Formula, Symmetry, Method, Remark, Computed bandgap [eV], observed
rucklidgeite (PbBi2Te4), -, HSE06 hybrid DFT, -, 0.94, "band gap 0.23 eV (an indirect gap, at 17 K, by angle-resolved photoemission, on a single crystal)"
Re2SeS3, "P-1, no. 2", HSE06 with spin-orbit coupling, -, 1.62, -
Li2CeCl6, "P-31m, no. 162", r²SCAN+rVV10, -, 1.86, -
BaHgS2, "Pmc21, no. 26", DD-RSH-CAM with spin-orbit coupling, -, 2.40, -
RbCaI3, "R3c, no. 161", r²SCAN+rVV10, -, 4.35, -
Li2CaY4Cu3, "P4/mmm, no. 123", r2SCAN meta-GGA, -, 0.00, -
SeO2, "P212121, no. 19", HSE06 hybrid DFT, -, 4.36, -
Na2VO2N, "Cmc21, no. 36", HSE06 hybrid DFT, -, 3.61, -
NaCa2N, P-3m1, r2SCAN meta-GGA, -, 0.00, -
KAsO2, "Pbcm, no. 57", HSE06 hybrid DFT, -, 5.13, -
Cu3VSe2S2, "Cmm2, no. 35", r2SCAN meta-GGA, -, 1.04, -
TbNi2Si6, "Cmcm, no. 63", r2SCAN meta-GGA, 4f levels left out, 0.00, -
YGeAsO6, "P312, no. 149", HSE06 hybrid DFT, -, 6.09, -
La4PSe3, "I4/mmm, no. 139", r²SCAN+rVV10, -, 0.00, -
Sr2MgMoN4, I-4, HSE06 hybrid DFT, -, 3.38, -
BaAcTl2, "Amm2, no. 38", r2SCAN meta-GGA, -, 0.00, -
NaLuOsH6, "F-43m, no. 216", r²SCAN+rVV10, -, 3.31, -
Cs2AgAlF6, "R-3m, no. 166", HSE06 hybrid DFT, -, 5.55, -
Cs2AsF5, I4mm, r2SCAN meta-GGA, -, 5.26, -
Ca3Pt, P6322, r2SCAN meta-GGA, -, 0.00, -
SnSiO3, "R-3, no. 148", HSE06 hybrid DFT, -, 3.54, -
CaSnSb2Br4, "P21/m, no. 11", HSE06 hybrid DFT, -, 1.65, -
CsLi2BaCl5, "P4/mmm, no. 123", r²SCAN+rVV10, -, 5.41, -
AgAlSiTe4, I-4, DD-RSH-CAM with spin-orbit coupling, -, 1.64, -